Calculated properties

DFT (PBEsol) predicts that ScCr2AlO6 (space group R3) has a lattice constant a of 5.001 angstrom, a c-axis lattice parameter of 13.54 angstrom, a mass density of 4.618 g/cc, a mean nearest-neighbour (NN) spacing of 1.936 angstrom, a min. Sc–1NN distance of 2.024 angstrom and a longest Sc bond length in the first coordination shell of 2.190 angstrom. Experiment gives Mo3Sb7 (Im-3m) a = 9.559 Å (cubic Ir3Ge7-type, single crystal, X-ray diffraction). r2SCAN meta-GGA predicts that Mo3Sb7 (space group Im-3m) has a lattice constant a of 9.620 angstrom, a mass density of 8.507 g/cc, a mean nearest-neighbour (NN) spacing of 2.811 angstrom, a min. Mo–1NN distance of 2.796 angstrom and a longest Mo bond length in the first coordination shell of 3.043 angstrom. Experiment gives K3SiTe3 (C2/m) a = 9.652, b = 13.621, c = 8.902 Å (on the paper's own axes) and a density of 3.36 g/cm³ (monoclinic, directly measured). DFT (PBEsol) gives K3SiTe3 (space group C2/m) a lattice constant a of 9.575 angstrom, a cell length b of 13.60 angstrom, a c-axis lattice parameter of 8.779 angstrom, a mass density of 3.440 g/cc, a mean nearest-neighbour (NN) spacing of 2.905 angstrom and an angle β between the conventional lattice vectors a and c of 116.9 °. In the lab, C6H10O3 (P32) at ambient pressure shows a = 9.834, c = 5.995 Å (180 K, diffraction). r2SCAN+D3(BJ) gives C6H10O3 (space group P32) (external pressure of 6 GPa) a lattice constant a of 8.808 angstrom, a c-axis lattice parameter of 5.646 angstrom, a mass density of 1.709 g/cc, a mean nearest-neighbour (NN) spacing of 1.123 angstrom, a min. O–1NN distance of 0.982 angstrom and a longest O bond length in the first coordination shell of 1.454 angstrom. r2SCAN+D3(BJ) predicts that VZrPt2S8 (space group P3m1) (external pressure of 1 GPa) has a lattice constant a of 3.522 angstrom, a c-axis lattice parameter of 20.98 angstrom, a mass density of 5.812 g/cc, a mean nearest-neighbour (NN) spacing of 2.424 angstrom, a min. V–1NN distance of 2.408 angstrom and a longest V bond length in the first coordination shell of 2.420 angstrom. Experiment gives unstrained TiS (P-6m2) a = 3.287, c = 3.21 Å (powder). Experiment gives unstrained TiS (P63/mmc) a density of 4.46 g/cm³. r2SCAN meta-GGA gives TiS (space group P-6m2) (under biaxial strain of +2.4% in the (11-20) plane) a lattice constant a of 3.314 angstrom, a c-axis lattice parameter of 3.294 angstrom, a mass density of 4.322 g/cc, a mean nearest-neighbour (NN) spacing of 2.502 angstrom, a min. Ti–1NN distance of 2.502 angstrom and a longest Ti bond length in the first coordination shell of 2.528 angstrom. r2SCAN meta-GGA gives AgAuPbO2 (space group C2/c) a lattice constant a of 8.510 angstrom, a cell length b of 9.083 angstrom, a c-axis lattice parameter of 6.210 angstrom, a mass density of 10.09 g/cc, a mean nearest-neighbour (NN) spacing of 2.102 angstrom and an angle β between the conventional lattice vectors a and c of 131.7 °. r2SCAN meta-GGA gives Nb2Cu (space group P63/mmc) a lattice constant a of 4.504 angstrom, a c-axis lattice parameter of 5.450 angstrom, a mass density of 8.650 g/cc, a mean nearest-neighbour (NN) spacing of 2.642 angstrom, a min. Cu–1NN distance of 2.600 angstrom and a longest Cu bond length in the first coordination shell of 2.936 angstrom.